First-principles data

Q: What does PBEsol give for cubic SrF2 (space group #225) (remark: without LO-TO splitting)?
A: The top optical phonon is 283 cm-1.
Measurements on SrF2 (Fm-3m) find a highest zone-centre phonon of 383 cm⁻¹ (fluorite, 300 K).

Q: What does PBEsol give for LaPd2Ga3 (space group P6/mmm)?
A: The lowest optical phonon at the zone centre (negative if imaginary) is 66.80 cm⁻¹.

Q: What does PET-OMat-S (machine-learned potential) give for Pt3NiGe2Si2 (space group Pm)?
A: The lowest optical phonon at the zone centre (negative if imaginary) is 43.70 cm⁻¹.

Task: estimate the r2SCAN result for an isolated sheet of GaTe (uniaxial strain εyy = +3%, y in-plane and ⊥ shortest lattice vector).
Answer: lowest optical phonon at the zone centre (negative if imaginary) 45.75 cm⁻¹

Q: What does PBEsol give for an isolated sheet of YCl3?
A: The hole mass (harmonic mean over directions) is 1.431 m_e.

Task: estimate the r2SCAN result for ordered Zr0.25Ti0.75GeSi (space group #5).
Answer: lattice constant a 8.540 Å, lattice constant b 4.995 Å, lattice constant c 8.758 Å, density 5.669 g/cm³, mean distance to the nearest neighbour 2.581 Å and β of the conventional cell 90.06 °

Task: estimate the CHGNet 0.3.0 (machine-learned potential) result for an isolated sheet of InTe (same cell size and shape as InSe) (remark: without LO-TO splitting).
Answer: top optical phonon 148 cm-1

Task: estimate the LDA result for VNb2TaO10 (space group #6).
Answer: computed smallest direct gap 1.250 eV

Task: estimate the rSCAN result for B2 AlNi (biaxially strained by +1.5% in the (111) plane).
Answer: computed band gap 0.00 eV
Experiment gives unstrained AlNi (CsCl structure, Pm-3m) a band gap of 0 eV (metallic, no gap).

Q: What does PW91 give for InCoNi (space group #194) (at 16 GPa) (remark: doubtful)?
A: The largest spin moment on one atom is 0.175 μB.

Q: What does PBEsol give for Os2Si3 (space group #60)?
A: The lattice constant a is 11.15 Å, the lattice constant b is 8.971 Å, the lattice constant c is 5.583 Å, the density is 11.06 g/cm³, the mean distance to the nearest neighbour is 2.366 Å and the shortest distance from Os to its first shell of neighbours is 2.338 Å.
Experiment gives it a = 11.094, b = 8.927, c = 5.551 Å (diffraction, on the paper's own axes) and a density of 11.15 g/cm³ (orthorhombic Ru2Ge3 type, X-ray density).

Q: What does PET-MAD-S 1.6 (machine-learned potential) give for fluorite-type NiSi2 (biaxially strained by +1.5% in the (001) plane)?
A: The energy relative to the unstrained cell is 4.634 meV/atom and the mean in-plane stress, positive in tension is 3.778 GPa.

Task: estimate the HSE03 result for an isolated sheet of GaP.
Answer: computed smallest direct gap 2.835 eV

Q: What does PBE give for CaVS3 (space group P4mm) (spins alternating (100) planes) (remark: doubtful)?
A: The energy relative to the ferromagnetic start is -138.9 meV per V atom.

Q: What does rVV10 give for BiSbAs2O8 (space group #6) (uniaxial [001] strain of +1%)?
A: The volume is 15.2 Å³/atom.

Task: estimate the HSE06@PBE result for an isolated sheet of Sn2GeMgO4 (ε = +1.6% along the shortest lattice translation, zero transverse strain) (remark: doubtful).
Answer: ionization energy 5.29 eV

Task: estimate the PBEsol result for ordered Ti5Ge2.5Si0.5 (space group #38) (biaxially strained by +2% in the (100) plane).
Answer: longest distance from Ti to its first shell of neighbours 3.354 Å and strain normal to the (100) plane -0.722 %

Task: estimate the TPSS result for LaPt2Si (space group R-3m).
Answer: density of states within about 0.2 eV of the Fermi level 0.441 states/eV per atom and mean Fermi velocity 6.305 10⁵ m/s

Task: estimate the SCAN result for Ni4GeSi3 (space group Pm) (remark: doubtful: it includes the strain energy of another functional's geometry).
Answer: energy of formation -0.47 eV/atom

Task: estimate the PET-MAD-S 1.6 (machine-learned potential) result for Ru2B3 (space group #194) (+1% biaxial strain in (0001), no Poisson relaxation).
Answer: energy relative to the unstrained cell 3.951 meV/atom and mean in-plane stress, positive in tension 6.635 GPa

Task: estimate the PBEsol result for TaSiC2 (space group #186).
Answer: volume 12.2 Å³/atom

Q: What does r2SCAN give for ordered Hf0.5Zr0.5SnS4 (space group #12) (uniaxially strained by +1% along [010], zero transverse strain)?
A: The computed smallest direct gap is 0.695 eV.

Q: What does PBE+D4 give for buetschliite (CaK2C2O6) (biaxially strained by +3% in the (0001) plane)?
A: The mean electron mass is 0.95 m_e.

Q: What does PET-OMat-S (machine-learned potential) give for Ni2ScLiO4 (space group #123)?
A: The volume is 10.3 Å³/atom.